trigonal Ca₃Cd₂Cu₂As₄ in #164, constrained to the Ca₃Mg₂Cu₂As₄ lattice by DFT-HSE06 => lowest zone-centre optic mode frequency (negative when imaginary) 51.73 1/cm
monoclinic ordered CaOBr₀.₅Cl₀.₅ in #12 by r2SCAN+D3(BJ) (remark: doubtful) => effective mass of electrons 1.33 m₀
monoclinic SbGa₃NAs₃ in #6 by DFT-HSE06 => theoretical Eg 0.00 eV
rhombohedral Lu₂C₃N₆ in #167, +0.8% uniaxial deformation along [11̄00] by RS-DDH => theoretical Eg 6.31 eV
B4PAs2Sb in R3m, +1% biaxial strain in the (11-20) plane by DFT-HSE06 => lowest zone-centre optic mode frequency (negative when imaginary) 95.53 1/cm
tetragonal V₃Cu₂ in #139, external pressure of 9 GPa by DFT-r2SCAN => volume per atom 12.0 Å³/atom
trigonal ordered Mg₀.₅Cd₀.₅S₀.₅Se₀.₅ in #156, +1% equibiaxial strain in (0001) by DFT-PBEsol (remark: without LO-TO splitting) => highest optical phonon frequency at Γ 320 1/cm
cubic NbMnCoGa in #216 by MACE-MPA-0 (machine-learned potential) => largest normal-mode wavenumber at the simulation cell's Brillouin-zone center 258.4 1/cm
trigonal SnGeSi₄ in #156, +0.8% uniaxial deformation along [0001] by DFT (LDA) => volume per atom 22.0 Å³/atom
tetragonal La₅NaS₈ in #82 by vdW-DF-cx (remark: doubtful: it includes the strain energy of another functional's geometry) => ΔHf -2.29 eV per atom
tetragonal ZnAl₂Se₄ in #111 by DFT-HSE06 => theoretical Eg 3.06 eV [experiment: ZnAl2Se4 (I-4): band gap 3.5 eV (single crystal, 298 K)]
rhombohedral Rb₄ZnP₂ in #166 by DFT-HSE06 => lowest zone-centre optic mode frequency (negative when imaginary) 39.11 1/cm
MgHgTe2 in P-4m2, -0.5% biaxial strain in the (001) plane by DFT-r2SCAN (remark: without LO-TO splitting) => highest optical phonon frequency at Γ 252 1/cm
Y2VBiO8 in I-4m2 by DFT-PBEsol => bulk modulus 126 GPa
monoclinic ordered La₂S₂Te₀.₅Se₀.₅ in #12 by r2SCAN+D4+SOC => volume per atom 34.5 Å³/atom
rhombohedral Ba₂LaRuO₆ in #148, -2% uniaxial deformation along [112̄0] by optB88-vdW (remark: not the ground state) => max. atomic spin moment ms 1.958 μ_B [experiment: unstrained Ba2LaRuO6 (P-1): ordered moment 1.96 μB (powder, for Ru, neutron diffraction)]
tetragonal HfZr₄Cu in #123 by DFT-HSE06 => elastic tensor component C33 143.3 GPa, elastic tensor component C44 65.39 GPa, νH 0.290, longitudinal sound velocity vl (polycrystalline) 4.598 km/s, isotropic aggregate VS 2.500 km/s, Debye temperature from elastic constants 299.4 K
tetragonal Cu₂NiSn in #123 by DFT-r2SCAN => density of states within about 0.2 eV of the Fermi energy 0.414 states/eV per atom, avg. Fermi velocity vF 7.473 10⁵ m/s, free-carrier plasma energy averaged over all directions 7.205 eV, ab-plane unscreened plasma frequency 7.568 eV, Drude ħω_p (c-axis component) 6.419 eV, orientation-averaged ρλ product 7.747 10⁻¹⁶ Ω m²
BaFeCoP2 in I-4m2 by DFT-HSE06 => ΔHf -0.54 eV per atom
Hf2Mn3Ga in R-3m by DFT-HSE06 => ΔHf 0.64 eV per atom
cubic ordered Zr₀.₇₅Ti₀.₂₅O₂ in #215, +1.6% equibiaxial strain in (001) by DFT-r2SCAN => static εr 30.6
tetragonal Pd₇Tl in #139 by DFT-r2SCAN => crystallographic density Dx 12.55 g cm⁻³, ⟨dNN⟩ 2.782 Å, unit-cell parameter a 3.968 Å, unit-cell parameter c 15.96 Å, average Tl-site bond length (12 nearest neighbors) 2.836 Å
monoclinic Ag₂BiAsO₆ in #5, +1.2% uniaxial deformation along [100] by DFT-PBEsol => strain-induced change in total energy 0.765 meV/atom, applied uniaxial stress (σ > 0 for tension) 1.517 GPa
2H-Ge, applied [0001]–[112̄0] shear of +3% by DFT-PBEsol (remark: without LO-TO splitting) => highest optical phonon frequency at Γ 288 1/cm [experiment: unstrained Ge (4-layer polytype, P63/mmc): highest zone-centre phonon 299 cm⁻¹ (powder, Raman)]